{"compound": "orthorhombic IrCoAl4", "space_group": "Cmmm", "system": "uniaxial [100] strain of +1.5%, laterally clamped", "method": "MACE-MPA-0 (machine-learned potential)", "strain energy per atom [meV atom⁻¹]": 3.529, "applied uniaxial stress (σ > 0 for tension) [GPa]": 4.623}
{"compound": "CaF2-type CoSi2", "system": "uniaxially strained by +3% along [110]", "measured": "unstrained CoSi2 (Fm-3m): density 4.9 g/cm³ (300 K)", "method": "DFT-LDA", "theoretical density [g/cm³]": 5.149, "average nearest-neighbor distance ⟨dNN⟩ [Å]": 2.281, "shortest Co nearest-neighbour distance [Å]": 2.281, "longest Co bond length in the first coordination shell [Å]": 2.307, "average Poisson strain [%]": -0.862}
{"compound": "cubic ordered Sn0.375Si0.125Ge0.5", "space_group": "P-43m", "method": "PET-OMat-S (machine-learned potential)", "B0 [GPa]": 50}
{"compound": "B1 HfN", "measured": "shear modulus 141 GPa (isotropic average), Young's modulus 420 GPa (ceramic, 298 K, stoichiometric, porosity unknown), C11 679 GPa (rock salt), C12 119 GPa (295 K, neutron scattering)", "method": "GGA-PBEsol", "mean density of states in a window of roughly ±0.2 eV centred on EF [states/eV per atom]": 0.303, "average Fermi velocity [10⁵ m/s]": 10.95, "Voigt–Reuss–Hill shear modulus [GPa]": 166.2, "E_Hill [GPa]": 417.6, "elastic stiffness coefficient c11 [GPa]": 638.1, "elastic stiffness coefficient c12 [GPa]": 109.6}
{"compound": "WMoTe4", "system": "sheet, +1.6% biaxial strain in its plane", "method": "RPBE", "remark": "doubtful: the k-points may have missed a band edge, or a crossing of bands", "CBM depth below vacuum [eV]": 3.9}
{"compound": "tetragonal FePt2Ni", "space_group": "P4/mmm", "system": "shear strain of +2.25% between the [100] and [001] directions", "method": "TPSS", "mean density of states in a window of roughly ±0.2 eV centred on EF [states/eV per atom]": 0.686, "average Fermi velocity [10⁵ m/s]": 3.979, "spin polarisation in the vicinity of the Fermi level [%]": -53.51, "maximum local spin moment [μB]": 3.359}
{"compound": "WO3", "space_group": "Cmcm", "system": "+1.2% uniaxial strain along [001]", "measured": "unstrained WO3 (P21/c): density 7.16 g/cm³ (crystalline, approximate)", "method": "r²SCAN", "lattice parameter along the a axis [Å]": 5.446, "lattice constant b [Å]": 5.477, "lattice parameter c [Å]": 7.570, "theoretical density [g/cm³]": 6.819, "average nearest-neighbor distance ⟨dNN⟩ [Å]": 1.819, "shortest W nearest-neighbour distance [Å]": 1.788}
{"compound": "CsMnI3", "space_group": "P63/mmc", "system": "-1.2% biaxial strain in the (0001) plane", "method": "r²SCAN", "net spin moment [μB per atom]": 0.0}
{"compound": "orthorhombic PdNiSi2", "space_group": "Pmn2_1", "system": "uniaxially strained by +0.5% along [001]", "method": "GGA-PBEsol", "lattice parameter along the a axis [Å]": 3.378, "lattice constant b [Å]": 5.364, "lattice parameter c [Å]": 5.854, "theoretical density [g/cm³]": 6.928, "average nearest-neighbor distance ⟨dNN⟩ [Å]": 2.333, "shortest Pd nearest-neighbour distance [Å]": 2.331}
{"compound": "rhombohedral ordered In0.5Al1.5O3", "space_group": "R-3", "method": "GGA-PBEsol", "lowest zone-centre optic mode frequency (negative when imaginary) [cm⁻¹]": 162.2, "average electronic part of the relative permittivity": 3.428}
{"compound": "orthorhombic InGa2N2Sb", "space_group": "Imm2", "method": "PET-OMat-S (machine-learned potential)", "Voigt–Reuss–Hill shear modulus [GPa]": 38.13, "E_Hill [GPa]": 98.31, "ν (Hill average)": 0.289, "isotropic aggregate VP [km s⁻¹]": 4.517, "transverse wave speed cT in a polycrystalline solid [km s⁻¹]": 2.461, "Debye characteristic temperature from elastic data [K]": 313.2}
{"compound": "monoclinic CoPd3GeSi3", "space_group": "Pm", "method": "PET-OMat-S (machine-learned potential)", "Voigt–Reuss–Hill shear modulus [GPa]": 54.24, "E_Hill [GPa]": 145.1, "ν (Hill average)": 0.337, "isotropic aggregate VP [km s⁻¹]": 5.379, "transverse wave speed cT in a polycrystalline solid [km s⁻¹]": 2.666, "Debye characteristic temperature from elastic data [K]": 364.9}